Computed values

At the DFT-r2SCAN level, the (10-10) surface of Y3Pt2AuZn3 (P-62m) (6.3 Å film) shows a density of states within about 0.2 eV of the Fermi energy of 0.619 states/eV per atom.
According to DFT-PBEsol, a (100) film of TaAsO5 (about 10 Å thick (on the ordered crystal's own axes), with S for the outermost O) (remark: doubtful) has a CBM depth below vacuum of 4.9 eV.
At the DFT-r2SCAN level, Cu4Mg5Zn (110) (P4/mmm) (8.8 Å thin film) shows a calculated band gap of 0.0 eV.
At the DFT-HSE06 level, O4WY (010) (Cmmm) (10.3 Å thin film) shows a calculated band gap of 0.0 eV.
According to HISS, AsIn6P5 (C2) has a calculated smallest valence-to-conduction band gap at the same k-point of 1.561 eV and a directional harmonic mean hole mass ⟨1/mh*⟩⁻¹ of 0.181 m0.
According to DFT-PBEsol, Al3FeMn2 (P4/mmm) has a volume per atom of 12 Å³ per atom.
According to DFT-r2SCAN, Al4MnRu5 (110) (P4/mmm) (6.3 Å thin film) has a net spin moment of 0.3 μ_B/atom.
At the r²SCAN+SOC level, Nb (Fd-3m) shows a volume per atom of 19 Å³ per atom. Measurements on Nb (Im-3m) find a volume of 17.98 Å³/atom (diffraction).